First-principles data

Formula & Space group & System & Functional & Computed energy band gap [eV] & measured \\
\hline
Bi$_{2}$Se$_{2}$Te & - & two-dimensional crystal, -1.6% biaxial strain in its plane & HSE06@PBE & 1.84 & - \\
lead monosulfide & Cmcm & - & r²SCAN & 1.37 & PbS (phase not stated): band gap = 0.41 eV (direct, bulk) \\
MoWS$_{4}$ & P-6m2 & +2.4% uniaxial strain along [0001] & optB88-vdW & 1.01 & unstrained MoWS4 (alloy, P63/mmc): band gap = 1.4 eV (photoluminescence at ambient conditions) \\
MgZn2O3 & P3m1 & - & HSE06@PBE & 2.97 & MgZn2O3 (alloy, P63mc): band gap = 3.99 eV (film, optical transmission) \\
Ga$_{3}$InTeSe$_{3}$ & P3m1 & +1% biaxial strain in the (0001) plane & HSE & 0.59 & - \\
K2TaNbO6 & R3m & - & GGA-PBEsol & 2.21 & KTa0.5Nb0.5O3 (alloy): band gap = 3.6 eV \\
In2Ga3As5 & Imm2 & - & HSE06+D3(BJ) & 0.84 & Ga0.6In0.4As (alloy, F-43m): band gap = 0.9 eV (polycrystal, direct, n-type, extrapolated to 0 K, optical absorption) \\
PtRb$_{2}$C$_{2}$ & P-3m1 & - & HSE06@PBE & 1.88 & - \\
Ni$_{4}$Si$_{3}$Ge & Pm & -2.4% biaxial strain in the (010) plane & GGA-PBE & 0.00 & - \\
Ga$_{3}$Al$_{5}$Au$_{4}$ & P-42m & P-42m order with 58% unlike pairs & optB88-vdW & 0.00 & - \\
PbGe$_{3}$Se$_{3}$Te & P4/mmm & - & GGA-PBE & 0.00 & - \\
SnHfPb$_{2}$O$_{6}$ & I4mm & - & HSE06@PBE & 3.49 & - \\
AlSc$_{2}$N$_{3}$ & P-3m1 & +2% uniaxial strain along [1-100] & HSE & 1.41 & - \\
Sn3GeO8 & Cmmm & - & GGA-PBE & 0.58 & - \\
GaAl$_{2}$LaO$_{6}$ & R3 & - & HSE & 5.72 & - \\
Ga2B2N3As & P-6m2 & on the lattice of Al2B2N3As & r²SCAN & 0.85 & - \\
Hg4ZnS5 & R3m & -2.4% biaxial strain in the (10-10) plane, other dimensions held & PBE0+D3(BJ)-ATM & 1.33 & - \\
BiScO3 & R3c & - & HSEsol & 4.15 & - \\
Bi$_{2}$Sb$_{2}$Te$_{3}$Se$_{3}$ & - & two-dimensional crystal, -1.6% biaxial strain in its plane & r2SCAN+D3(BJ) & 0.70 & - \\
theta-aluminum(III) oxide & - & - & HSE06@PBE & 6.29 & band gap = 7.4 eV (θ) \\
KLiS2 & P63/mmc & - & HSE & 1.96 & - \\
Zr4CSb4 & I4/mmm & - & HSE06+D3(BJ) & 0.00 & - \\
WSSe & - & sheet, +2.4% biaxial strain in its plane & r²SCAN & 1.23 & - \\
Al$_{2}$GaScO$_{6}$ & R3 & +4.5% biaxial strain in the (0001) plane & GGA-PBE & 3.22 & - \\